Simulation summary

Formula  Space group  System  Theory  Remark  Result  expt.
CsCdPO₄  P2₁  -  DFT-r2SCAN  -  volume 17.7 A^3/atom  volume 17.27 Å³/atom (100 K, diffraction)
MgCdSi2As4  I-4  -  DFT-r2SCAN  -  strongest IR peak position 390 cm^-1; integrated molar absorption coefficient of the strongest IR band 925 km/mol; total IR intensity 2181 km/mol; highest infrared-active longitudinal optical mode frequency 407 cm^-1  -
LaWO₄Cl  Pnma  -  DFT-r2SCAN  -  highest infrared-active longitudinal optical mode frequency 985 cm^-1  -
Na₄TeO₅  P-1  p-type carriers  r²SCAN + SOC  The holes are so heavy that they may hop rather than move in bands, which the calculation assumes  Seebeck coefficient α for a doping density of 1e+18/cm³ at 600 K 858 μV K⁻¹; Seebeck coefficient α for a doping density of 1e+19/cm³ at 600 K 659 μV K⁻¹; Seebeck coefficient α for a doping density of 1e+20/cm³ at 600 K 461 μV K⁻¹; Seebeck coefficient α for a doping density of 1e+21/cm³ at 600 K 262 μV K⁻¹  -
ThPb₃ intermetallic  Pm-3m  -  DFT-r2SCAN  -  one-dimensional r.m.s. amplitude of vibration of thorium atoms at 0 K 0.041 Å; one-dimensional r.m.s. amplitude of vibration of lead atoms at 0 K 0.038 Å  -
ZnMnTi2O6  R3  -  r²SCAN+U  -  specific heat c_v at 298 K 0.612 J g⁻¹ K⁻¹  -
RbB₃O₅  P2₁2₁2₁  -  DFT-r2SCAN  signs depend on the cell's orientation  electro-optical coefficient r52 -0.57 pm/V; electro-optical coefficient r63 -0.45 pm/V; electro-optical coefficient r41 -0.44 pm/V  -
hafnium sulfide (Hf₂S)  P6₃/mmc  -  DFT-r2SCAN  -  one-dimensional r.m.s. amplitude of vibration of hafnium atoms at 298 K 0.061 Å; one-dimensional r.m.s. amplitude of vibration of sulfur atoms at 298 K 0.066 Å  -
copper iron oxide (CuFe₅O₈)  F-43m  -  PBEsol+U  -  strongest IR peak position 315 cm^-1; integrated molar absorption coefficient of the strongest IR band 4765 km/mol; total IR intensity 11506 km/mol; highest infrared-active longitudinal optical mode frequency 589 cm^-1  -
Ga₂AlAsTe₃  Cm  -  r²SCAN+rVV10 and r²SCAN  signs depend on the cell's orientation  piezoelectric constant d11 -1.5 pC/N; piezoelectric constant d12 -0.9 pC/N; piezoelectric constant d13 0.2 pC/N; piezoelectric constant d15 -5.4 pC/N; piezoelectric constant d24 -1.8 pC/N; piezoelectric constant d26 -1.6 pC/N  -
Al₄GeS₇  Pmn2₁  electrons as charge carriers  r²SCAN + SOC  -  Seebeck coefficient α for a doping density of 1e+18/cm³ at 600 K -689 μV K⁻¹; Seebeck coefficient α for a doping density of 1e+19/cm³ at 600 K -491 μV K⁻¹; Seebeck coefficient α for a doping density of 1e+20/cm³ at 600 K -297 μV K⁻¹; Seebeck coefficient α for a doping density of 1e+21/cm³ at 600 K -124 μV K⁻¹  -
ordered Ga₀.₇₅Al₀.₂₅P  I-42m  -  DFT-r2SCAN  -  mean α_L (1000 K) 6.0 ppm/K; mean α_L (1300 K) 6.1 ppm/K  -